- Ir3Si in Pm-3m: r2SCAN meta-GGA density of states within about 0.2 eV of the Fermi level 0.953 states/eV per atom, mean Fermi velocity 2.812 10⁵ m/s
- Ge2HfZrO6 in P4/mmm: SevenNet-0 (machine-learned potential) energy of formation -2.07 eV/atom
- ScTaO4 in Cmc21: r2SCAN meta-GGA calculated band gap 4.09 eV
- cobalt ditelluride in P6₃/mmc: LAK (remark: doubtful: it includes the strain energy of another functional's geometry) energy relative to the Pnnm structure 97.32 meV/atom
- LiBeP (lithium beryllium phosphide) in P4/nmm: GGA-PBE shear modulus (Hill average) 43.15 GPa, Young's modulus (Hill average) 105.4 GPa, elastic constant C11 174.6 GPa, elastic constant C12 7.75 GPa, elastic constant C13 23.80 GPa
- CaSnZr₂O₆ (calcium tin zirconium oxide) in P4/mmm: GGA-PBE (remark: doubtful) hole mass (harmonic mean over directions) 1.569 m_e
- cadmium dichloride in R3̄m, under biaxial strain of +1% in the (0001) plane: PBE+D3(BJ) volume 25.3 Å³/atom; vs expt.: unstrained CdCl2 (R-3m): volume 24.94 Å³/atom (diffraction)
- Cd₃SnSe₂Te₂ in Pm: rVV10 mean distance from the Cd site to its 3 nearest neighbours 2.983 Å
- Mo2Ag2Cu in I4mm: SevenNet-l3i5 (machine-learned potential) shear modulus (Hill average) 38.46 GPa, Young's modulus (Hill average) 107.5 GPa, elastic constant C11 237.7 GPa, elastic constant C12 152.4 GPa, elastic constant C13 145.5 GPa, elastic constant C33 217.2 GPa
- As₂FeAlS₆ in R3m: GGA-PBEsol net moment 0.26 μB/atom
- PtCoNi₂B₂ (platinum cobalt nickel boride) in Fmm2: PET-OMat-S (machine-learned potential) (remark: without LO-TO splitting) top optical phonon 501 cm-1
- AlGaNAs in P3m1, at the lattice parameters of GaAlNP: r2SCAN meta-GGA density of states within about 0.2 eV of the Fermi level 0.113 states/eV per atom
- TaNbO₅ (tantalum niobium oxide) in Pm, under biaxial strain of +1.2% in the (001) plane: GGA-PBEsol lattice constant a 3.884 Å, lattice constant b 3.898 Å, lattice constant c 6.744 Å, density 6.006 g/cm³, mean distance to the nearest neighbour 1.938 Å, shortest distance from Ta to its first shell of neighbours 1.927 Å
- La2ScTiO6 in P4/mmm: DFT-LDA density of states within about 0.2 eV of the Fermi level 0.383 states/eV per atom
- K2MgMnF6 in C2/m: GGA-PBE mean distance from the Mn site to its 6 nearest neighbours 2.150 Å
- antiperovskite MgCCo3 in Pm-3m, spins ferromagnetic: GGA-PBEsol net moment 0.21 μB/atom